DFT results

Li2MgPH [P4/mbm]; r2SCAN+rVV10; magnetization M 0.00 Bohr magnetons per atom
cobalt monosilicide [P-62m]; PBEsol; phonon-limited electrical resistivity at room temperature in the lowest-resistivity direction 2.34 μΩ-cm; maximum-to-minimum directional resistivity ratio 27.12; electron-phonon resistivity at 77 K in the Ziman approximation 0.75 μΩ-cm; temperature coefficient of the phonon-limited resistivity at room temperature 0.39 % per K; τ_Drude(300 K) 27.3 fs; unscreened plasma energy ħω_p calculated with the PBEsol functional 5.24 eV
tellurium dioxide [Pma2]; r2SCAN+rVV10; cell volume per atom 18.2 Å3/atom; vs lab value: TeO2 (P41212): volume = 14.66 Å³/atom (diffraction)
HfBeAs2 [P3m1]; r²SCAN; heat of formation -0.62 eV/atom
YAc2CoO6 [R-3]; r2SCAN+U; crystal density 8.58 g/cm3; energy relative to competing phases 44 meV per atom
YNiBeSi [Cmcm]; PBEsol; heat of formation -0.60 eV/atom
K2Na3IO6 [C2/m]; G0W0 with spin-orbit coupling; theoretical band-gap energy 5.27 eV
Nb3In [Fm-3m]; r²SCAN; magnetization M 0.00 Bohr magnetons per atom
Hg2CdS2Br2 [I212121]; r2SCAN+rVV10; theoretical smallest direct band-gap energy E_g,dir 2.69 eV
thoreaulite (SnTa2O6); r²SCAN; crystal density 8.20 g/cm3; energy relative to competing phases -28 meV per atom; cohesive energy of the solid 6.77 eV/atom
Rb2KNaO2 [Ibam]; r2SCAN+rVV10; pressure coefficient of the mean refractive index 1.10 10⁻³ per GPa; maximum stress-optic coefficient 10.78 per TPa; maximum M_2 (longitudinal acoustic mode) 1.20 10⁻¹⁵ s³/kg; maximum Brillouin figure of merit n⁷p²/(ρv) 26.6 10⁻⁹ m² s/kg
LiCuSe [P4/nmm], element: Cu; r²SCAN; lowest phonon frequency ω_min across Γ (acoustic modes excluded) and the cell-doubling q-points from r2SCAN 36 cm⁻¹
Sm3Er3Tl2 [Im-3m]; a learned potential, quasi-harmonic to first order, on a structure that the potential relaxed and DFT didn't; MLIP-predicted c-axis CTE at room temperature 14.3 10⁻⁶/K
ScAuSb2 [P-3m1]; r2SCAN+rVV10; crystal density 8.41 g/cm3; energy relative to competing phases 167 meV per atom; cohesive energy of the solid 3.82 eV/atom; density of states at the Fermi energy 0.79 per eV per atom
demicheleite-(Cl) (BiSCl) [Pnma]; r2SCAN+rVV10; crystal density 6.10 g/cm3; energy relative to competing phases -41 meV per atom; cohesive energy of the solid 3.15 eV/atom; vs lab value: density = 6.04 g/cm³ (298 K, X-ray)
NaCuH3 [Pm-3m]; r²SCAN; bulk modulus (K) 74 GPa; G 50 GPa; Young's modulus (Y) 123 GPa
InAlTeO6 [P312]; r²SCAN; ε_∞ (r2SCAN) 3.71
ThCoC2 [Amm2]; r²SCAN; magnetization M 0.00 Bohr magnetons per atom
scheelite-type potassium perrhenate; HSE06; theoretical band-gap energy 5.65 eV
MgTa2C3 [Immm]; r²SCAN; heat of formation -0.35 eV/atom
Y2CBr2 [R-3m]; r2SCAN with independent particles and rev-vdW-DF2's gap; ion-clamped dielectric constant within the independent-particle approximation (IPA) 8.10; variation of the optical absorption onset with polarisation 0.25 eV
Chevrel-type NaMo6S8; PBEsol; ħω_p (minimum over directions) 1.77 eV; max. eigenvalue of the ω_p tensor 1.99 eV; rms electron velocity at the Fermi level 2.27 10⁵ m/s; ρλ product 34.1 10⁻¹⁶ Ω m²; resistivity × electron MFP, best axis 30.3 10⁻¹⁶ Ω m²; resistivity × electron MFP, worst axis 36.5 10⁻¹⁶ Ω m²
Ba2CdTe3 [Pnma]; r2SCAN+rVV10; cell volume per atom 37.4 Å3/atom; vs lab value: volume = 37.20 Å³/atom (293 K, diffraction)
CaY2Te2Se [Immm]; r2SCAN+rVV10, from the optical spectrum; intraband plasma energy ħω_p 4.18 eV